Ca2FeIr5B2 (space group No. 127) by r²SCAN => highest magnetic moment on any atom 3.38 Bohr magnetons, spontaneous magnetization 0.32 T, magnitude of the spin polarization at the Fermi level 16 %, lowest energy among non-FM spin configurations, referenced to FM 9.8 meV per magnetic atom
Y2MnSi4 (space group No. 38) by r²SCAN => highest magnetic moment on any atom 2.09 Bohr magnetons, spontaneous magnetization 0.00 T, magnitude of the spin polarization at the Fermi level 0.00 %, lowest energy among non-FM spin configurations, referenced to FM -51 meV per magnetic atom
Ni4In2RhRuO12 (space group No. 146) by r²SCAN => highest magnetic moment on any atom 1.48 Bohr magnetons, lowest energy among non-FM spin configurations, referenced to FM -71 meV per magnetic atom
Be18Hf18TiTe18 (space group No. 25) by r²SCAN+rVV10 => highest magnetic moment on any atom 1.36 Bohr magnetons, spontaneous magnetization 0.00 T, magnitude of the spin polarization at the Fermi level 0.00 %, lowest energy among non-FM spin configurations, referenced to FM -17 meV per magnetic atom
Pd3Pt5Au4 (space group No. 123) by r²SCAN (remark: the magnetic order is undecided) => highest magnetic moment on any atom 0.37 Bohr magnetons, spontaneous magnetization 0.11 T, magnitude of the spin polarization at the Fermi level 20 %, lowest energy among non-FM spin configurations, referenced to FM 0.0 meV per magnetic atom
Zr3Re5Co (space group No. 148) by r²SCAN => highest magnetic moment on any atom 1.62 Bohr magnetons, spontaneous magnetization 0.00 T, magnitude of the spin polarization at the Fermi level 0.00 %, lowest energy among non-FM spin configurations, referenced to FM -26 meV per magnetic atom
ScAlTe (space group No. 129) by r²SCAN => highest magnetic moment on any atom 0.28 Bohr magnetons, spontaneous magnetization 0.12 T, magnitude of the spin polarization at the Fermi level 11 %, lowest energy among non-FM spin configurations, referenced to FM 12 meV per magnetic atom
Fe7Co12Si5 (space group C2/m) by r²SCAN => highest magnetic moment on any atom 3.22 Bohr magnetons, spontaneous magnetization 1.74 T, magnitude of the spin polarization at the Fermi level 38 %, lowest energy among non-FM spin configurations, referenced to FM 60 meV per magnetic atom
Mn4Co5Si4 (space group P-43m) by r²SCAN => highest magnetic moment on any atom 3.22 Bohr magnetons, spontaneous magnetization 0.60 T, magnitude of the spin polarization at the Fermi level 36 %, lowest energy among non-FM spin configurations, referenced to FM -68 meV per magnetic atom
vanadium(II) sulfide (space group No. 1) by r²SCAN+rVV10 => highest magnetic moment on any atom 1.97 Bohr magnetons, spontaneous magnetization 0.00 T, lowest energy among non-FM spin configurations, referenced to FM -272 meV per magnetic atom
YCo4Al (space group No. 65) by r²SCAN => highest magnetic moment on any atom 1.85 Bohr magnetons, spontaneous magnetization 0.00 T, magnitude of the spin polarization at the Fermi level 0.00 %, lowest energy among non-FM spin configurations, referenced to FM -26 meV per magnetic atom; vs lab value: YCo4Al (alloy, P6/mmm): ordered moment 1.5 μB (for Co, 2 K, powder neutron diffraction); YCo4Al (alloy, P6/mmm): saturation moment per atom 0.7 μB (4 K, magnetisation to 9 T)
LiRh3O6 (space group No. 12) by r²SCAN (remark: the magnetic order is undecided) => highest magnetic moment on any atom 0.19 Bohr magnetons, spontaneous magnetization 0.09 T, magnitude of the spin polarization at the Fermi level 38 %, lowest energy among non-FM spin configurations, referenced to FM 1 meV per magnetic atom
ludwigite Cu2AlO2(BO3) by HSE => highest magnetic moment on any atom 0.75 Bohr magnetons, spontaneous magnetization 0.00 T, lowest energy among non-FM spin configurations, referenced to FM -3 meV per magnetic atom
Sr8MgFe4WO20 (space group No. 85) by r²SCAN+U (remark: the magnetic order is undecided) => highest magnetic moment on any atom 3.68 Bohr magnetons, spontaneous magnetization 0.44 T, magnitude of the spin polarization at the Fermi level 100 %, lowest energy among non-FM spin configurations, referenced to FM 0.0 meV per magnetic atom
Cs2Ag (space group P42/mnm) by r²SCAN => highest magnetic moment on any atom 0.06 Bohr magnetons, spontaneous magnetization 0.04 T, magnitude of the spin polarization at the Fermi level 5 %
FeIrSi (space group No. 62) by r²SCAN => highest magnetic moment on any atom 3.03 Bohr magnetons, spontaneous magnetization 0.86 T, magnitude of the spin polarization at the Fermi level 24 %, lowest energy among non-FM spin configurations, referenced to FM 48 meV per magnetic atom
La4CoNi16Ru3 (space group No. 174) by r²SCAN (remark: the magnetic order is undecided) => highest magnetic moment on any atom 1.95 Bohr magnetons, spontaneous magnetization 0.38 T, magnitude of the spin polarization at the Fermi level 36 %, lowest energy among non-FM spin configurations, referenced to FM 2 meV per magnetic atom
NdMg2Ni9 (space group No. 166) by r²SCAN (remark: 4f moments left out) => highest magnetic moment on any atom 0.45 Bohr magnetons, spontaneous magnetization 0.24 T, magnitude of the spin polarization at the Fermi level 51 %, lowest energy among non-FM spin configurations, referenced to FM 13 meV per magnetic atom
NiPtO3 (space group No. 14) by r²SCAN+U => highest magnetic moment on any atom 1.66 Bohr magnetons, spontaneous magnetization 0.00 T, lowest energy among non-FM spin configurations, referenced to FM -1 meV per magnetic atom
TmHfN2 (space group P63/mmc) by r²SCAN (remark: 4f moments left out; the magnetic order is undecided) => highest magnetic moment on any atom 0.06 Bohr magnetons, spontaneous magnetization 0.05 T, magnitude of the spin polarization at the Fermi level 24 %
HfNi12Zn3 (space group No. 229) by r²SCAN => highest magnetic moment on any atom 0.42 Bohr magnetons, spontaneous magnetization 0.27 T, magnitude of the spin polarization at the Fermi level 54 %, lowest energy among non-FM spin configurations, referenced to FM 24 meV per magnetic atom
Ac4Co3MoO12 (space group No. 14) by r²SCAN+U => highest magnetic moment on any atom 2.57 Bohr magnetons, spontaneous magnetization 0.00 T, lowest energy among non-FM spin configurations, referenced to FM -53 meV per magnetic atom
Cu2Fe3S10 (space group P1) by r²SCAN (remark: the magnetic order is undecided) => highest magnetic moment on any atom 0.35 Bohr magnetons, spontaneous magnetization 0.05 T, magnitude of the spin polarization at the Fermi level 33 %, lowest energy among non-FM spin configurations, referenced to FM 0.0 meV per magnetic atom
Cu9O8(O2) (space group No. 14) by r²SCAN+U+rVV10 => highest magnetic moment on any atom 0.64 Bohr magnetons, spontaneous magnetization 0.00 T, lowest energy among non-FM spin configurations, referenced to FM -43 meV per magnetic atom